Calculated properties

Q: What does CHGNet 0.3.0+D3(BJ) (machine-learned potential) give for C2H5NO2 [P1] (at 4 GPa)?
A: The V/N is 7 Å3/atom.
As measured, C2H5NO2 (P1) at ambient pressure has a volume of 7.79 Å³/atom (290 K, diffraction).

Task: estimate the r2SCAN result for BaSrMnO4 [I4mm].
Answer: V/N 14 Å3/atom

Q: What does SG4 give for ordered Cs0.5Rb0.5Cu2Cl2I [Pm]?
A: The V/N is 28 Å3/atom.

Q: What does PET-MAD-S 1.6 (machine-learned potential) give for InAu6Sr2 [Fm-3m] (at 1 GPa)?
A: The V/N is 24 Å3/atom.

Q: What does optPBE-vdW give for C28H18N2O2 [P21/c] (at 1.5 GPa)?
A: The V/N is 9 Å3/atom.
When C28H18N2O2 (P21/c) at ambient pressure is measured, the volume is 9.75 Å³/atom (296 K, diffraction).

Q: What does PET-MAD-S 1.6 (machine-learned potential) give for ReB3 (rhenium triboride) [R-3m] (under biaxial strain of -3% in the (0001) plane)?
A: The V/N is 9 Å3/atom.

Q: What does r2SCAN+D3(BJ) give for C12H12S4 [P21/c] (at 1 GPa)?
A: The V/N is 9 Å3/atom.
In the lab, C12H12S4 (P21/c) at ambient pressure shows a volume of 10.66 Å³/atom (296 K, diffraction).

Task: estimate the HSE06 result for BeCu2GeSe4 [I-4].
Answer: V/N 20 Å3/atom